Simulation summary

We ran r2SCAN+rVV10 on Co2AlGe2 (P3m1) and found that its E_form is -0.23 eV/atom.
When Ru3Rh (R-3m, No. 166) is calculated with r2SCAN, the E_form is 0.08 eV/atom.
When ScCrTeO6 (P-31c) is calculated with r2SCAN+U, the E_form is -2.33 eV/atom.
We ran r2SCAN on Sr3Sc4O8 (R-3m) and found that its E_form is -3.22 eV/atom.
When GeSi4As4 (Pa-3) is calculated with r2SCANh, the E_form is 0.04 eV/atom.
We ran r2SCAN+D4 on SiB2C4SOClF27 (P1, No. 1) and found that its E_form is -2.31 eV/atom.
We ran r2SCANh on TiGeWO6 (Cmmm, No. 65) and found that its E_form is -2.40 eV/atom.
We ran r2SCAN+rVV10 on LiMoO3 (R3c, No. 161) and found that its E_form is -2.23 eV/atom.
We ran HSE06 on ZnGe2O5 (Pmma, No. 51) and found that its E_form is -1.63 eV/atom.
When AgZn2AlSe4 (P-42m) is calculated with r2SCAN, the E_form is -0.76 eV/atom.
We ran r2SCAN+rVV10 on PF3 (Pna21, No. 33) and found that its E_form is -2.51 eV/atom.
When Sr3As4 (Fdd2, No. 43) is calculated with HSE06, the E_form is -1.06 eV/atom.
As measured, CoS2 (Pa-3) has a formation enthalpy of -150.9 kJ/mol (cattierite, 298 K). We ran r2SCAN on pyrite CoS2 and found that its E_form is -0.46 eV/atom.
In experiments on HfTiO4 (orthorhombic alpha-PbO2 type, disordered, Pbcn), the formation enthalpy is -2034 kJ/mol (powder, 298 K, oxide-melt solution calorimetry with tabulated oxide enthalpies). When HfTiO4 (C2/c) is calculated with r2SCAN, the E_form is -3.58 eV/atom.
When CaGa4O7 (C2/c) is calculated with r2SCANh, the E_form is -2.33 eV/atom.
We ran r2SCAN on Zr2B3 (Cmcm) and found that its E_form is -0.93 eV/atom.
In experiments on InF3 (R-3c), the formation enthalpy is -1189 kJ/mol. When InF3 (Cmcm, No. 63) is calculated with r2SCAN, the E_form is -2.79 eV/atom.
When PbTe3 (P4/mmm, No. 123) is calculated with r2SCAN+rVV10, the E_form is -0.18 eV/atom.
When Sc3Re2GeB2 (I4cm, No. 108) is calculated with r2SCAN, the E_form is -0.42 eV/atom.
We ran PBEsol on Ac2O3 (C2/m, No. 12) and found that its E_form is -3.34 eV/atom.
When NaCuAl2Te4 (C2/m, No. 12) is calculated with r2SCAN+rVV10, the E_form is -0.54 eV/atom.
When CdZnSeS (R3m, No. 160) is calculated with r2SCAN, the E_form is -0.79 eV/atom.
When Tm11S15 (C2/m, No. 12) is calculated with r2SCAN, the E_form is -2.37 eV/atom.
When GeIrS2 (P21/c, No. 14) is calculated with r2SCANh, the E_form is -0.52 eV/atom.
When HoS2 (P-1) is calculated with r2SCAN, the E_form is -2.00 eV/atom.
We ran r2SCAN+rVV10 on Na5(IO3)4F·2H2O (I4) and found that its E_form is -1.09 eV/atom.
When Ta9WRe3Ru2 (I4mm) is calculated with r2SCAN, the E_form is -0.38 eV/atom.
When Ni2GaAl2 (P-3m1) is calculated with r2SCAN, the E_form is -0.56 eV/atom.
Experimentally, GeTe (R3m) has a formation enthalpy of -49.5 kJ/mol (powder, 298 K). When GeTe (Cmcm, No. 63) is calculated with r2SCAN, the E_form is 0.03 eV/atom.
We ran r2SCAN on Ba3Hf4Ta4O21 (Cmcm, No. 63) and found that its E_form is -3.46 eV/atom.
When Ru2ZnB (P-6m2, No. 187) is calculated with r2SCAN, the E_form is -0.15 eV/atom.
When BaSrCeO4 (Pmc21, No. 26) is calculated with r2SCAN, the E_form is -3.28 eV/atom.